N2 Ti1 V1 W2 in C2221, (001)-plane biaxial strain: -1% by DFT (PBE) -> average volume per atom 11.5 Å3/atom
CoPt2NiSi4 in Pm, +1.5% biaxial strain in the (001) plane by DFT (PBE) -> maximum distance from Pt to its first-shell neighbors 2.914 Å, strain along the (001) plane normal -1.363 %
rutile tungsten dioxide in P42/mnm, (001)-plane biaxial strain: +1.2% by DFT (PBE) -> energy difference ΔE with respect to the unstrained lattice 6.353 meV atom⁻¹, average in-plane stress (σxx + σyy)/2 (tensile > 0) 7.678 GPa
HfZrO4 in P-4m2, -0.75% biaxial strain in the (001) plane by GW (G0W0@PBE) -> theoretical Eg (direct) 6.011 eV
magnetite (iron(II,III) oxide), (001)-plane biaxial strain: -1.6% by SevenNet-0 (machine-learned potential) -> average volume per atom 11.0 Å3/atom [measured: unstrained Fe3O4 (Fd-3m): volume = 10.57 Å³/atom (diffraction)]
zinc-blende gallium phosphide, -1% uniaxial deformation along [110] by PET-OMat-S (machine-learned potential) -> lowest q = 0 optical phonon frequency ν_opt (minus sign if imaginary) 346.1 cm-1
Co1 Nb1 Ru1 in Imma, +2% equibiaxial strain in (100), other strain components zero by PET-OMat-S (machine-learned potential) -> energy difference ΔE with respect to the unstrained lattice 17.63 meV atom⁻¹, average in-plane stress (σxx + σyy)/2 (tensile > 0) 9.316 GPa
Fe1 O3 Sb1 in R3c by MACE-MPA-0 (machine-learned potential) -> average volume per atom 13.9 Å3/atom
InSe (indium monoselenide), atomically thin sheet by PBE+D4 -> E_f -0.41 eV/atom
Al3BN4 in P-43m, +1.2% biaxial strain in the (001) plane by DFT (PBEsol) -> average volume per atom 9.3 Å3/atom
HfCrCSi in R3m, at 6 GPa by DFT (r2SCAN) -> mean density of states in a window of roughly ±0.2 eV centred on EF 0.444 states/eV per atom, average Fermi velocity 2.436 10⁵ m/s
Co1 Sb2 Ti5 in I4/mcm by DFT (PBE) -> average volume per atom 17.4 Å3/atom
tetragonal zirconia, (001)-plane biaxial strain: -2.4% by DFT (PBE) -> energy difference ΔE with respect to the unstrained lattice 23.17 meV atom⁻¹, average in-plane stress (σxx + σyy)/2 (tensile > 0) -13.71 GPa
B1 Ga1 P2 in R3m by DFT (PBE) -> average volume per atom 16.1 Å3/atom
Co12 Mo2 Nb1 Ta1 in P-6m2, (0001)-plane biaxial strain: -0.5% by DFT (PBE) -> a-axis lattice constant 5.106 Å, c-axis lattice parameter 8.260 Å, ρ 10.44 g/cc, mean nearest-neighbour (NN) spacing 2.478 Å, shortest Ta–X distance (X in the first shell) 2.553 Å, maximum distance from Ta to its first-shell neighbors 2.583 Å
As1 Ge2 S5 V1 in P3m1 by rVV10 -> maximum atom-resolved spin moment 1.754 μB